When Sc2AlN3 (Immm) (under 2 GPa) is calculated with SCAN0, the calculated smallest direct gap is 3.868 eV.

When LiZn2GaPb (I-4m2) is calculated with PET-MAD-S 1.6 (machine-learned potential), the lowest optical phonon at the zone centre (negative if imaginary) is 23.66 cm⁻¹.

When SrZn2Ga (R-3m) is calculated with PBEsol (remark: without LO-TO splitting), the top optical phonon is 200 cm⁻¹.

We ran HSE06+BSE on Mg2SiO4 (magnesium orthosilicate) (P-3m1) ((0001)-plane biaxial strain: +1%) and found that its binding energy of the lowest direct exciton is 0.737 eV and its refractive index at 589 nm with excitons is 1.718. In the lab, unstrained Mg2SiO4 (olivine) shows a refractive index of 1.651 (at 589 nm, mean index).

We ran r2SCAN on NbTa3 (Immm) (at 8 GPa) and found that its lowest optical phonon at the zone centre (negative if imaginary) is 105.9 cm⁻¹.

When SrCd2Bi2 (C2/m) (keeping the SrZn2Bi2 lattice) is calculated with r2SCAN (remark: without LO-TO splitting), the top optical phonon is 137 cm⁻¹.

When Ga2Se2Te (I4_1md) (-1% [001] uniaxial strain) is calculated with B3PW91, the volume is 29.6 Å³ per atom. When unstrained Ga2Se2Te (I41md) is measured, the volume is 28.26 Å³/atom (diffraction).

When Pb3SrTa2O9 (P63/m) is calculated with r2SCAN, the mean electron mass is 2.78 electron masses.